DFT results

## cubic perovskite RbZnF3
DFT-PBEsol results
remark: without LO-TO splitting
highest phonon wavenumber at q = 0 (without LO–TO splitting): 375 cm-1

## TlNaTiF6 (F-43m, no. 216), fixed KNaTiF6 cell
DFT-PBE results
remark: without LO-TO splitting
highest phonon wavenumber at q = 0 (without LO–TO splitting): 587 cm-1

## C13Si3 (P3m1, no. 156)
MACE-MPA-0 (machine-learned potential) results
remark: without LO-TO splitting
highest phonon wavenumber at q = 0 (without LO–TO splitting): 1179 cm-1

## HgAs2O6 (P-31m, no. 162), +2.25% (0001) biaxial strain
DFT-PBEsol results
remark: without LO-TO splitting
highest phonon wavenumber at q = 0 (without LO–TO splitting): 688 cm-1

## Li3Mg (Fm-3m, no. 225)
DFT (LDA) results
remark: without LO-TO splitting
highest phonon wavenumber at q = 0 (without LO–TO splitting): 349 cm-1

## TiSiO4 (C2, no. 5)
MACE-MPA-0 (machine-learned potential) results
remark: without LO-TO splitting
highest phonon wavenumber at q = 0 (without LO–TO splitting): 1099 cm-1

## Cu2PbGeS4 (I-4, no. 82), -2.4% (001) biaxial strain
PET-MAD-S 1.6 (machine-learned potential) results
remark: without LO-TO splitting
highest phonon wavenumber at q = 0 (without LO–TO splitting): 343 cm-1

## PbHfMoO6 (F-43m, no. 216), fixed BaHfMoO6 cell
DFT-PBE results
remark: without LO-TO splitting
highest phonon wavenumber at q = 0 (without LO–TO splitting): 853 cm-1

## Ca2LaIrO6 (R-3, no. 148)
MACE-MPA-0 (machine-learned potential) results
remark: without LO-TO splitting
highest phonon wavenumber at q = 0 (without LO–TO splitting): 639 cm-1

## Nb3Sb (Pm-3n)
CHGNet 0.3.0 (machine-learned potential) results
remark: without LO-TO splitting
highest phonon wavenumber at q = 0 (without LO–TO splitting): 151 cm-1
experiment: highest zone-centre phonon = 257 cm⁻¹ (single crystal, 283 K, Raman scattering)

## D022 TaAl3, -1% axial strain in the [110] direction
DFT-PBEsol results
remark: without LO-TO splitting
highest phonon wavenumber at q = 0 (without LO–TO splitting): 376 cm-1

## hcp Rh (P63/mmc)
DFT-PBEsol results
remark: without LO-TO splitting
highest phonon wavenumber at q = 0 (without LO–TO splitting): 253 cm-1

## InBSb2 (P3m1)
PET-OMat-S (machine-learned potential) results
remark: without LO-TO splitting
highest phonon wavenumber at q = 0 (without LO–TO splitting): 453 cm-1

## TiMoN2 (P6_3/mmc, no. 194), -3% (0001) biaxial strain
PET-OMat-S (machine-learned potential) results
remark: without LO-TO splitting
highest phonon wavenumber at q = 0 (without LO–TO splitting): 657 cm-1

## GaSe, sheet, +1.5% uniaxial strain in its plane, at right angles to a shortest lattice vector
MACE-MPA-0 (machine-learned potential) results
remark: without LO-TO splitting
highest phonon wavenumber at q = 0 (without LO–TO splitting): 279 cm-1

## ZrSe2, 2D sheet, uniaxially strained in-plane by +1.5%, normal to a shortest lattice vector
DFT-PBEsol results
remark: without LO-TO splitting
highest phonon wavenumber at q = 0 (without LO–TO splitting): 254 cm-1